## YInNi$_{2}$O$_{6}$ (space group R3)
PBEsol results
volume: 10.3 Å³ per atom

## Ta2Nb3N5 (space group P-6m2)
PBE results
volume: 11.0 Å³ per atom

## BaLaBi (space group I4/mmm)
PBE results
volume: 40.4 Å³ per atom

## Co7P5As2 (space group Cmc21)
PBE results
largest spin moment on one atom: 0.000 μB

## Mn3Pt (space group P63/mmc)
revPBE results
density of states at the Fermi level: 0.469 states/eV per atom

## cubic cesium lead fluoride (space group Pm$\bar{3}$m), under biaxial strain of +1.5% in the (001) plane, other dimensions fixed
PET-OMAD-S (machine-learned potential) results
energy relative to the unstrained cell: 3.190 meV/atom
mean in-plane stress, positive in tension: 1.462 GPa

## kyawthuite (BiSbO4) (space group C2/c), +3.6% shear strain between [010] and [001]
PBEsol results
remark: doubtful
hole mass (harmonic mean over directions): 3.051 m_e

## magnesium titanate (space group R3m)
PET-OMat-S (machine-learned potential) results
volume: 12.1 Å³ per atom
experiment: MgTiO3 (R-3): volume = 10.26 Å³/atom (diffraction)

## GaB$_{2}$N$_{2}$As (space group Cm), under biaxial strain of +2.4% in the (001) plane, other dimensions fixed
LDA results
energy relative to the unstrained cell: 15.95 meV/atom
mean in-plane stress, positive in tension: 10.50 GPa

## Ag$_{2}$CuSn (space group Pm)
PBEsol results
density of states within about 0.2 eV of the Fermi level: 0.274 states/eV per atom

## cubic perovskite lead metastannate
PBE0 results
theoretical band gap: 3.93 eV
experiment: PbSnO3 (Fd-3m): band gap = 2.8 eV (powder, UV-vis diffuse reflectance)

## YSc$_{3}$Ga$_{3}$N$_{7}$ (space group R3m), at the lattice parameters of YSc$_{3}$In$_{3}$N$_{7}$
PBEsol results
theoretical band gap: 0.61 eV

## NbMnC (space group I$\bar{4}$m2)
PET-OMat-S (machine-learned potential) results
formation energy: -0.08 eV per atom

## t-selenium, (0001) biaxial strain, ε = -1.2%
MACE-MPA-0+D3(BJ) (machine-learned potential) results
remark: doubtful: it relaxed to a cell whose proportions differ from the given one's by over 8%
energy relative to the unstrained cell: 0.599 meV/atom
mean in-plane stress, positive in tension: -0.280 GPa

## zincblende mercury selenide (space group F$\bar{4}$3m)
PBEsol results
density: 7.999 g/cm³
mean distance to the nearest neighbour: 2.661 Å
lattice constant a: 6.146 Å
mean distance from the Se site to its 4 nearest neighbours: 2.661 Å
experiment: density = 8.239 g/cm³ (sphalerite, 298 K, X-ray density), a = 6.08 Å (zincblende)

## ordered Hf$_{0.5}$Zr$_{0.5}$O$_{2}$ (space group P$\bar{4}$m2), at 3 GPa
r2SCAN results
lattice constant a: 3.568 Å
lattice constant c: 5.162 Å
density: 8.431 g/cm³
mean distance to the nearest neighbour: 2.063 Å